Relaxed structures from a DFT study of interstitial Ru in Al2O3 (R-3c)

They can include metastable forms and reference structures, such as a clean host or a free molecule. Learned potentials proposed many of the starting structures, and made any amorphous part.

A periodic cell (Al32O48Ru, charge +3, net moment 1 μB), relaxed in DD-RSH-CAM with forces of up to 0.15 eV/Å left:
81
Lattice="-4.7595 -8.2436 0 -9.5189 0 0 -4.7595 -2.7479 -8.6638" pbc="T T T"
Al -9.53 -8.264 -8.435
Al -11.927 -4.115 -8.435
Al -7.133 -4.112 -8.436
Al -14.29 -8.243 -8.23
O -8.765 -6.755 -7.652
O -8.82 -4.203 -7.65
O -8.603 -9.615 -7.577
O -11.168 -8.345 -7.559
O -11.001 -5.529 -7.648
O -6.24 -5.489 -7.562
O -13.559 -4.241 -7.577
O -11.182 -2.652 -7.56
O -6.43 -2.632 -7.577
O -13.346 -9.611 -7.54
O -15.946 -8.379 -7.539
O -13.579 -6.741 -7.541
Al -11.941 -6.875 -6.761
Al -7.131 -6.892 -6.757
Al -9.522 -2.722 -6.761
Al -4.771 -2.75 -6.758
Al -9.522 -5.495 -6.642
Al -16.681 -9.619 -6.252
Al -11.906 -9.627 -6.252
Al -14.285 -5.488 -6.253
O -10.274 -9.762 -5.411
O -15.018 -9.747 -5.409
O -12.629 -8.128 -5.407
O -7.881 -8.105 -5.398
O -15.218 -6.869 -5.409
O -10.392 -6.887 -5.431
O -12.614 -5.627 -5.398
O -7.871 -5.548 -5.439
O -10.32 -4.062 -5.432
O -5.466 -4.008 -5.413
O -8.105 -2.767 -5.399
O -12.854 -2.722 -5.411
Al -9.516 -8.358 -4.583
Al -14.289 -8.246 -4.572
Al -12.019 -4.08 -4.579
Al -7.062 -4.056 -4.589
Ru -9.53 -5.497 -4.329
Al -12 -6.938 -4.069
Al -7.043 -6.914 -4.079
Al -4.773 -2.749 -4.086
Al -9.546 -2.636 -4.075
O -10.957 -8.227 -3.259
O -6.448 -5.367 -3.26
O -11.181 -2.889 -3.26
O -6.433 -2.866 -3.251
O -6.208 -8.272 -3.247
O -13.596 -6.987 -3.245
O -8.743 -6.932 -3.226
O -11.19 -5.446 -3.219
O -8.67 -4.107 -3.227
O -3.844 -4.126 -3.249
O -8.788 -1.233 -3.247
O -4.045 -1.248 -3.249
Al -4.777 -5.507 -2.405
Al -7.156 -1.368 -2.406
Al -2.381 -1.376 -2.407
Al -9.54 -5.5 -2.016
Al -9.54 -8.273 -1.897
Al -14.291 -8.245 -1.9
Al -11.931 -4.102 -1.901
Al -7.121 -4.12 -1.898
O -12.632 -8.363 -1.081
O -7.88 -8.343 -1.098
O -5.503 -6.754 -1.081
O -12.821 -5.505 -1.096
O -5.483 -4.254 -1.117
O -7.894 -2.65 -1.099
O -3.116 -2.616 -1.119
O -10.459 -1.38 -1.082
O -5.716 -1.384 -1.118
O -10.242 -6.792 -1.008
O -8.062 -5.466 -1.01
O -10.297 -4.241 -1.006
Al -4.772 -2.752 -0.429
Al -11.929 -6.883 -0.222
Al -7.135 -6.88 -0.223
Al -9.532 -2.73 -0.223
